Simulation summary

When orthorhombic Ga2BPAs2 (Imm2) (+3% isotropic strain within the (001) plane) is calculated with PET-OMat-S (machine-learned potential), the cell volume per atom is 19.8 Å^3/atom.
We ran HSE06+D3 on tetragonal C4H8I4Sn (P-42_1c) (+1.5% isotropic strain within the (110) plane) and found that its cell volume per atom is 20.1 Å^3/atom. In experiments on unstrained C4H8I4Sn (P-421c), the volume is 19.25 Å³/atom (298 K, diffraction).
We ran EAM (force field) on CoCu2 (I4/mmm) and found that its cell volume per atom is 11.6 Å^3/atom.
When monoclinic In2Ga2BAs5 (C2) is calculated with DFT (PBEsol) (remark: doubtful: it relaxed to a cell whose proportions differ from the given one's by over 8%), the cell volume per atom is 22.8 Å^3/atom.
When tetragonal Pt3PdCo4 (P4mm) is calculated with DFT-LDA, the cell volume per atom is 12.5 Å^3/atom.
We ran GFN1-xTB (tight binding) on triclinic Sn4SiCGe4 (P1) and found that its cell volume per atom is 23.2 Å^3/atom.
When rhombohedral TlInF6 (R-3) is calculated with hybrid DFT (HSE06) (remark: doubtful: it relaxed to a cell whose proportions differ from the given one's by over 8%), the cell volume per atom is 16.7 Å^3/atom.
When YMgAl4 (F-43m) is calculated with DFT (PBEsol), the cell volume per atom is 19.3 Å^3/atom.
When monoclinic C8H10 (P2_1/c) (pressurized to 2 GPa) is calculated with rVV10, the cell volume per atom is 7.5 Å^3/atom. In the lab, C8H10 (P21/c) at ambient pressure shows a volume of 9.18 Å³/atom (160 K, diffraction).
We ran r2SCAN50 on orthorhombic ordered In0.75Ga0.25As (Amm2) (+4.5% isotropic strain within the (001) plane) and found that its cell volume per atom is 28.8 Å^3/atom.
When tetragonal HfPdMn (I4mm) is calculated with HISS, the cell volume per atom is 17.7 Å^3/atom.
We ran r2SCAN+D3(BJ) on rhombohedral As2S2Se (R3m) (+1% isotropic strain within the (0001) plane) and found that its cell volume per atom is 21.3 Å^3/atom.
We ran DFT (r2SCAN) on orthorhombic RhSbS (Pmn2_1) ([100] axis strained uniaxially by -1.5%) and found that its cell volume per atom is 19.1 Å^3/atom.
When Cd2Zn2TeS3 (Cm) is calculated with hybrid DFT (HSE06), the cell volume per atom is 24.8 Å^3/atom.
When monoclinic Au2HgGeS3Se (Cm) is calculated with hybrid DFT (HSE06) (remark: doubtful: it relaxed to a cell whose proportions differ from the given one's by over 8%), the cell volume per atom is 25.5 Å^3/atom.
When AgIn4 (I41/a) is calculated with DFT (PBEsol), the cell volume per atom is 23.9 Å^3/atom.
We ran DFT (r2SCAN) on Ba2PbS3 (P-3m1) (P3m1 order with 17% unlike pairs) and found that its cell volume per atom is 30.9 Å^3/atom.
When hexagonal NbMo2Se4Te2 (P-6m2) ([11-20] axis strained uniaxially by +1.6%) is calculated with r2SCAN+D3(BJ), the cell volume per atom is 23.1 Å^3/atom.
We ran rVV10 on monoclinic C3H9ClSn (P2_1/m) and found that its cell volume per atom is 11.4 Å^3/atom.
We ran MACE-MPA-0 (machine-learned potential) on tetragonal Fe5RhPt2 (I4/mmm) (-1% isotropic strain within the (001) plane) and found that its cell volume per atom is 13.4 Å^3/atom.
We ran OFR2 on CoV (Pm-3m) (+1% uniaxial strain along [110]) and found that its cell volume per atom is 11.8 Å^3/atom.
When trigonal ordered Pb2SnSe2.5Te0.5 (P3m1) is calculated with CAM-B3LYP+SOC (remark: doubtful: it relaxed to a cell whose proportions differ from the given one's by over 8%), the cell volume per atom is 32.8 Å^3/atom.
We ran DFT (r2SCAN) on monoclinic In2S3 (Cm) and found that its cell volume per atom is 29.1 Å^3/atom. Experimentally, In2S3 (R-3c) has a volume of 21.83 Å³/atom (diffraction).
When Ca2BiI (Imma) is calculated with MACE-MPA-0 (machine-learned potential), the cell volume per atom is 35.7 Å^3/atom.
We ran r2SCAN+D3(BJ)-ATM on tetragonal Zr3Se2 (I4/mmm) and found that its cell volume per atom is 21.7 Å^3/atom.
We ran PET-OMat-S (machine-learned potential) on hexagonal MoGa2 (P6_222) (-1.5% isotropic strain within the (0001) plane) and found that its cell volume per atom is 17.6 Å^3/atom.
We ran MACE-MPA-0 (machine-learned potential) on hexagonal Ti6CoGa2 (P-62m) and found that its cell volume per atom is 15.8 Å^3/atom.
When trigonal HfZrSnSe6 (P3m1) is calculated with DFT (PBEsol), the cell volume per atom is 24.4 Å^3/atom.
When tetragonal Ba2MnO4 (I4/mmm) is calculated with DFT (PBEsol), the cell volume per atom is 14.1 Å^3/atom.
When trigonal Se (P3_121) ([11-20] axis strained uniaxially by +3%) is calculated with rev-vdW-DF2, the cell volume per atom is 25.6 Å^3/atom. In experiments on unstrained Se (P3121), the volume is 26.10 Å³/atom (diffraction).
When orthorhombic TiSiO4 (Pmmm) (-2% isotropic strain within the (001) plane) is calculated with PET-OMat-S (machine-learned potential), the cell volume per atom is 9.1 Å^3/atom.
We ran MACE-MPA-0 (machine-learned potential) on Heusler-type Mn3Si ([111] axis strained uniaxially by +1%) and found that its cell volume per atom is 10.9 Å^3/atom. As measured, unstrained Mn3Si (Fm-3m) has a volume of 11.71 Å³/atom (diffraction).